Calculated properties

r2SCAN run on Mn3S2Te (P3m1, no. 156), at the lattice parameters of Cd3S2Te finished: magnetic moment = 2.50 μB per atom
r2SCAN run on CrMnSe2 (P-3m1, no. 164) (remark: not the ground state) finished: magnetic moment = 2.06 μB per atom
PBE run on CeRuPO (P4/nmm, no. 129), under 20 GPa (remark: doubtful: the run may have ended in a false, metastable or unconverged electronic or spin state) finished: magnetic moment = 0.00 μB per atom [measured: CeRuPO (tetragonal ZrCuSiAs type, P4/nmm) at ambient pressure: saturation moment per atom 0.3 μB (single crystal, in a saturating field, in the basal plane, magnetization)]
PW91 run on HfVSe4, sheet, on the lattice of HfVS4 finished: magnetic moment = 0.17 μB per atom
PBEsol run on MnRhNiGe (F-43m, no. 216) finished: magnetic moment = 1.02 μB per atom
r2SCAN run on Cu3Cr2NiO6 (C2/m, no. 12) finished: magnetic moment = 0.58 μB per atom
r2SCAN run on Cd3MnTe4 (Pmm2, no. 25), biaxially strained by +3% in the (001) plane finished: magnetic moment = 0.00 μB per atom
HSE03 run on MgCoO2 (Pmn2_1, no. 31) finished: magnetic moment = 0.75 μB per atom
PBE run on Fe3PtPd4Ni4 (Pmm2, no. 25), +1.5% shear deformation between [100] and [010] finished: magnetic moment = 1.12 μB per atom
PBEsol run on VWN2 (P4/mmm, no. 123) finished: magnetic moment = 0.18 μB per atom
PBE run on MnBr2 (P-3m1), on the lattice of CoBr2 finished: magnetic moment = 1.67 μB per atom
WC run on NiAs-type CrSb (P6_3/mmc, no. 194), -1% [11-20] uniaxial strain finished: magnetic moment = 1.39 μB per atom
PBE run on B2 CoFe (Pm-3m, no. 221), biaxially strained by -3% in the (001) plane finished: magnetic moment = 2.19 μB per atom [measured: unstrained CoFe (Pm-3m): saturation moment per atom 2.5 μB (0 K)]
LDA run on Co2NiCu (Cm, no. 8) finished: magnetic moment = 0.87 μB per atom
PBE run on Nb3Co3Ge2Si (P-62m), -3% biaxial strain in the (10-10) plane finished: magnetic moment = 0.00 μB per atom
PBE+D3 run on CuHgCl4 (P-4m2, no. 115) (remark: doubtful: the run may have ended in a false, metastable or unconverged electronic or spin state) finished: magnetic moment = 0.00 μB per atom